Simulation summary

In5GaAs2PSb3 [Pm] / r2SCAN+rVV10 / calculated energy gap 0.0 eV
BiSbSeTe2 [R3m], atomically thin sheet, 1L / HSE06@PBE (remark: doubtful) / electron affinity 4.0 eV
PdTe2, film, in (10-10) orientation,, thickness of about 11 Å, with substitution of the outermost Te by Cl / DFT-PBE / electronic density of states near the Fermi level (within about 0.2 eV) 0.329 states/eV per atom
In5P3As2 (100) surface [Imm2], 8.6 Å thin film / DFT-PBE / specific surface energy 0.5 J m⁻²
GeBi2Sb2Te7 [P-3m1], P incorporated on the Te sublattice (P(Te)) (next to 3 Ge and 3 Sb), substituted fraction x = 1/21 / rev-vdW-DF2 / substitution energy 0.9 eV
GeBiSbTe4 [R3m], atomically thin sheet, 2 layers thick / DFT-r2SCAN (remark: doubtful: the gap is so narrow that the bands may be crossed or inverted) / calculated Eg^dir 0.076 eV; vs experimental value: bulk GeBiSbTe4 (trigonal, R-3m): band gap 0.2 eV
HfZrNbN3 [Imm2] / PET-MAD-S 1.6 (machine-learned potential) / formation energy from the elements -1.7 eV per atom
novgorodovaite (CaCH2O3Cl), neutral Li at an interstitial site (Li(i)), 32-atom simulation cell, with respect to the elemental phases / MS2 (remark: doubtful: it includes the strain energy of another functional's geometry) / ΔEf -0.4 eV
In2GaSb3 (11-20) surface [P3m1], 6.8 Å thin film / DFT-r2SCAN / electron affinity 4.5 eV
NaAgO (110) surface [F-43m], 9.9 Å thin film / DFT-PBE (remark: doubtful: it includes the strain energy of another functional's geometry) / specific surface energy 0.1 J m⁻²
Y2LaScSi4O14 [C2] / MACE-MPA-0 (machine-learned potential) / V/N 13 Å³ per atom
γ-TiAl [P4/mmm] / DFT-r2SCAN / unit cell dimension a 2.816 Å / lattice constant c 4.055 Å; vs experimental value: TiAl (tetragonal P4/mmm): a = 2.831, c = 4.067 Å (phase in multiphase Ta-doped Ti-Al alloy, XRD Rietveld refinement)
fully lithiated graphite (LiC6), (10-10)-oriented surface, 7.5 Å thin film / DFT-PBEsol / average nearest-neighbor distance 1.485 Å / separation of the film's two opposite outermost atomic planes 6.101 Å / shortest nearest-neighbor distance 1.292 Å
wurtzite GaAs [P63mc] / DFT-PBE / unit cell dimension a 4.050 Å / lattice constant c 6.672 Å / crystallographic density Dx 5.069 g cm⁻³ / average nearest-neighbor distance 2.484 Å / shortest nearest-neighbor distance 2.484 Å; vs experimental value: a = 3.989, c = 6.564 Å (powder); GaAs (cubic, F-43m): density 5307 kg/m³ (single crystal)
Hf3Si3P8 [Imm2], neutral P vacancy (site 2 of 4), 28-atom cell / DFT (LDA) / electronic density of states near the Fermi level (within about 0.4 eV) 0.357 states/eV per atom
MgCdTe2 [R3m], Ga substituting for Cd, 1 in 7 / PBE0 / calculated width of the largest electronic gap close to EF 1.254 eV / calculated HOMO-LUMO gap 0.523 eV